Computed values

At the PBE level, Sr4Sb2O (I4/mmm) (on the lattice of Sr4As2O) shows a bulk modulus of 63 GPa.
At the MACE-MPA-0 (machine-learned potential) level, GaHgS2Cl (P2/m) shows a bulk modulus of 42 GPa.
According to PBE, Ni2Sc2N3I3 (P-6m2) has a net magnetic moment of 0.1 μB per atom.
At the GFN1-xTB (tight binding) level, B2NP (P-3m1) (at 3 GPa) shows a volume of 10 Å³ per atom.
According to optB86b-vdW, Mg3ZnO4 (P4/mmm) has a shear modulus (Hill average) of 110.7 GPa, a Young's modulus (Hill average) of 271.1 GPa and an energy relative to the Cmmm structure of 1.41 meV/atom.
At the r²SCAN level, EuH2 (P42/mnm) shows a net magnetic moment of 2.3 μB per atom.
According to GFN1-xTB (tight binding), Ni3PtSi4 (Pm) (-0.75% biaxial strain in the (001) plane) (remark: doubtful: it relaxed to a cell whose proportions differ from the given one's by over 8%) has an energy relative to the unstrained cell of 0.577 meV/atom and a mean in-plane stress, positive in tension of -0.749 GPa.
According to GW (G₀W₀@PBE), zinc blende Si0.5Sn0.5 has a calculated band gap of 0.9 eV.
At the RPBE+SOC level, PdWSi (I4mm) shows a density of states within about 0.2 eV of the Fermi level of 0.817 states/eV per atom and a mean Fermi velocity of 3.142 10⁵ m/s.
At the LDA level, Ba3O2S (I4/mmm) shows a volume of 24 Å³ per atom.
At the vdW-DF level, GaAlInScO6 (R3) (-1.5% biaxial strain in the (0001) plane) shows a calculated band gap of 3.4 eV.
According to r²SCAN, Sn2CSi5 (Cmm2) (-1.5% uniaxial strain along [010]) has a volume of 20 Å³ per atom.
According to optB88-vdW, PtSnS4 (P2/m) has a calculated smallest direct gap of 1.080 eV.
According to PBEsol, Hg5CdS6 (Pm) (-2.25% biaxial strain in the (001) plane) (remark: doubtful: it includes the strain energy of another functional's geometry) has an energy relative to the unstrained cell of -1.241 meV/atom.
At the PW91 level, Na2CO3 (C2/m) shows a calculated band gap of 4.2 eV.
At the PBEsol level, In3Ga3N4As2 (P3m1) (+1.5% uniaxial strain along [0001]) shows a volume of 17 Å³ per atom.
At the r2SCAN+SOC level, ScK2BO4 (F-43m) (remark: doubtful) shows a hole mass (harmonic mean over directions) of 1.694 m_e.
At the SevenNet-l3i5 (machine-learned potential) level, TiLaRbO4 (I4mm) shows a volume of 17 Å³ per atom.
At the PBE+U level, In3Ag5O4 (C2/m) shows a density of states within about 0.4 eV of the Fermi level of 0.225 states/eV per atom.
At the PBE level, HfTiSr2O6 (P4/mmm) shows a formation energy of -3.3 eV per atom.
According to PBE, VTiO4 (I-4m2) (started as I-4m2) has a formation energy of -2.7 eV per atom.
According to PBE, monoclinic SnCu2S3 has a volume of 21 Å³ per atom. When it is measured, the volume is 20.06 Å³/atom (293 K, diffraction).
According to PBE, a sheet of InI (+0.8% biaxial strain in its plane) has an ionization potential of 4.7 eV.
According to r2SCAN+rVV10, ScGe2SbTe5 (P3m1) has a mean electron effective mass of 0.22 electron masses.
According to BLYP, Pd2Si (Fm-3m) (+0.5% biaxial strain in the (001) plane) has a density of states within about 0.2 eV of the Fermi level of 0.576 states/eV per atom, a mean Fermi velocity of 6.066 10⁵ m/s, an energy relative to the unstrained cell of -0.596 meV/atom and a mean in-plane stress, positive in tension of -0.957 GPa.
According to EAM (force field), Co3Pt2Pd (P4/mmm) has a bulk modulus of 218 GPa.
According to PBE, NbInO4 (Cmmm) (+3.6% biaxial strain in the (010) plane, other dimensions held) has an energy relative to the unstrained cell of 52.23 meV/atom and a mean in-plane stress, positive in tension of 16.32 GPa.
At the r²SCAN level, a sheet of Re3Se5S shows a density of states within about 0.2 eV of the Fermi level of 0.437 states/eV per atom, a spin polarisation near the Fermi level of 35.04 % and a largest spin moment on one atom of 0.645 μB.
According to PET-OMAD-S (machine-learned potential), BeHg2S2Se (I-4m2) has a volume of 22 Å³ per atom.
At the rev-vdW-DF2 level, CrN (P-6m2) (+2.25% shear strain between [1-100] and [11-20]) shows a density of states within about 0.2 eV of the Fermi level of 0.696 states/eV per atom, a mean Fermi velocity of 3.305 10⁵ m/s, an energy relative to the unstrained cell of 3.246 meV/atom and a shear stress of 5.790 GPa.
At the rSCAN level, Ta3NbN4O4 (Cm) shows a volume of 14 Å³ per atom.
At the PBE level, MnCuO2 (P-1) (at 3 GPa) shows a mean electron effective mass of 0.88 electron masses.